* Zn₂SiTe₄ (space group I4̄2m, no. 121): HSE06 calculated band gap 2.0 eV
* In₂GeTe (space group I4̄2d, no. 122): r2SCAN calculated band gap 0.2 eV
* Pb₂Ti₄O₉F₂ (space group C2/m, no. 12): HSE06 calculated band gap 3.7 eV; vs expt.: band gap = 3.0 eV (powder, UV-visible diffuse reflectance)
* Mg2C (space group Fm-3m): HSE06 calculated band gap 1.4 eV
* beta-LiGaO₂: HSE06 calculated band gap 5.1 eV; vs expt.: band gap = 5.6 eV (orthorhombic)
* CaSn(BO₃)₂ (space group R3̄, no. 148): HSE06 calculated band gap 5.9 eV
* Li₃MnNb₄O₁₂ (space group P1, no. 1): r2SCAN calculated band gap 0.0 eV
* Rb₃TaTe₃Se (space group R3m, no. 160): HSE06 calculated band gap 2.1 eV
* CaCd₂Sb₂ (space group P3̄m1, no. 164): HSE06 calculated band gap 0.8 eV
* CuV₆O₁₅ (space group P1, no. 1): r²SCAN+U calculated band gap 0.0 eV
* LiGe₃SbTe₅ (space group Cm, no. 8): HSE06 calculated band gap 0.8 eV
* Sr₂Sc₂O₅ (space group Ima2, no. 46): HSE06 calculated band gap 4.7 eV
* ZnIn₂SnP₄ (space group I4̄2m, no. 121): DD-RSH-CAM with spin-orbit coupling calculated band gap 1.5 eV
* Ag2GaBSe4 (space group I-4): HSE06 calculated band gap 2.0 eV
* zinc-blende AlP (space group F-43m): HSE06 calculated band gap 2.3 eV; vs expt.: band gap = 2.45 eV (300 K, indirect)
* CuSbS (space group Pnma): HSE06 calculated band gap 0.6 eV
* NaPF₆ (space group Fm3̄m, no. 225): HSE06 calculated band gap 9.9 eV
* Mn3GeO6 (space group R3): HSE06 calculated band gap 2.7 eV
* Ag₂InBSe₄ (space group I4̄, no. 82): HSE06 calculated band gap 1.6 eV
* Bi₆TiO₈(PO₄)₂ (space group C2, no. 5): HSE06 calculated band gap 4.2 eV
* Zn3MnS4 (space group P3m1): HSE06 calculated band gap 3.3 eV
* rock-salt LiBr (space group Fm-3m): r²SCAN+rVV10 calculated band gap 5.9 eV; vs expt.: band gap = 7.9 eV
* LiMo₂O₄ (space group Imma, no. 74): r²SCAN+U+rVV10 calculated band gap 1.4 eV
* Ca₂Sn₃O₈ (space group C2/m, no. 12): HSE06 calculated band gap 4.3 eV